Calculations on W2Co2BP [No. 31] with MACE-MPA-0 (machine-learned potential) yield an atomic volume of 11.1 Å³/atom. Calculations on Zn2SeTe [P-4m2] with r²SCAN yield an atomic volume of 25.6 Å³/atom. Experiment gives MnTe2 (Pa-3) a volume of 27.89 Å³/atom (diffraction). Calculations on manganese ditelluride (MnTe2) [No. 227] with PET-OMat-S (machine-learned potential) yield an atomic volume of 27.2 Å³/atom. With PBE, we obtain for intermetallic Mn2NiAu [No. 123] an atomic volume of 14.5 Å³/atom. With GFN1-xTB (tight binding), we obtain for AlInGa6P4As4 [No. 1] an atomic volume of 23.1 Å³/atom. Calculations on the tungsten rhenium boride WReB [No. 69] with SevenNet-0 (machine-learned potential) yield an atomic volume of 12.2 Å³/atom. With PBEsol, we obtain for stage-1 LiC6 an atomic volume of 8.4 Å³/atom. With MACE-MPA-0 (machine-learned potential), we obtain for intermetallic PtNiAl2 [No. 4] an atomic volume of 13.6 Å³/atom. With r²SCAN+D3(BJ), we obtain for InAlSbAs [No. 156] an atomic volume of 28.5 Å³/atom. With PBEsol, we obtain for the titanium cobalt silicide TiCoSi [No. 62] an atomic volume of 12.6 Å³/atom. Calculations on Ga3AlAs2N2 [Pm] with PET-OMAD-S (machine-learned potential) yield an atomic volume of 16.2 Å³/atom. With RPBE, we obtain for Nb4SiGe2Sn3 [No. 44] an atomic volume of 22.1 Å³/atom. When SiO2 (P3221) is measured, the volume is 13.03 Å³/atom (diffraction). With MACE-MPA-0 (machine-learned potential), we obtain for seifertite (silicon dioxide) [No. 60] an atomic volume of 7.9 Å³/atom. Calculations on BaSiO3 [P212121] with rigid-ion Morse (force field) yield an atomic volume of 16.5 Å³/atom. In experiments on WO3 (P6/mmm), the volume is 14.99 Å³/atom (diffraction). Calculations on hexagonal WO3 [P6/mmm] with PET-OMAD-S (machine-learned potential) yield an atomic volume of 15.0 Å³/atom. With MACE-MPA-0 (machine-learned potential), we obtain for the hafnium vanadium oxide HfVO4 [No. 7] an atomic volume of 11.0 Å³/atom. With rev-vdW-DF2, we obtain for Nb3Se2S4 [No. 1] an atomic volume of 20.5 Å³/atom. Calculations on Au4NI [No. 119] with PET-MAD-S 1.6 (machine-learned potential) yield an atomic volume of 20.0 Å³/atom. With SevenNet-l3i5 (machine-learned potential), we obtain for the cesium potassium sulfide CsKS3 [No. 36] an atomic volume of 32.5 Å³/atom. Calculations on dinickel germanide (Ni2Ge) [No. 194] with PET-OMat-S (machine-learned potential) yield an atomic volume of 11.8 Å³/atom. Calculations on ordered Hg0.5Zn0.5Se [No. 156] with PET-OMAD-S (machine-learned potential) yield an atomic volume of 25.4 Å³/atom. With PBEsol, we obtain for CdSnP2 [P3m1] an atomic volume of 25.2 Å³/atom. With EAM (force field), we obtain for intermetallic AgAl3 [No. 12] an atomic volume of 16.6 Å³/atom. Calculations on HfSTe [P-3m1] with PBE+D3(BJ) yield an atomic volume of 24.8 Å³/atom. Calculations on ordered Sc0.5In0.5N [No. 59] with PBEsol yield an atomic volume of 11.9 Å³/atom. Measurements on FeTe2 (Pnnm) find a volume of 21.44 Å³/atom (diffraction). Calculations on marcasite FeTe2 [Pnnm] with PBEsol yield an atomic volume of 20.4 Å³/atom. Measurements on Ti (P63/mmc) find a volume of 17.66 Å³/atom (diffraction). With PBEsol, we obtain for omega-phase titanium an atomic volume of 16.4 Å³/atom. Calculations on PtPdNi2Si3Ge [No. 6] with BLYP yield an atomic volume of 15.1 Å³/atom. In experiments on Li2SiO3 (Cmc21), the volume is 9.83 Å³/atom (298 K, diffraction). With LDA, we obtain for lithium metasilicate (Li2SiO3) [No. 36] an atomic volume of 9.3 Å³/atom. Calculations on the indium bismuth scandium telluride InBiSc2Te6 [No. 6] with LDA yield an atomic volume of 29.9 Å³/atom. With r²SCAN, we obtain for Ti2ZrCN2 [No. 107] an atomic volume of 10.7 Å³/atom. When MgO (Fm-3m) is measured, the volume is 9.34 Å³/atom (diffraction). Calculations on wurtzite MgO [P63mc] with PBE yield an atomic volume of 12.1 Å³/atom.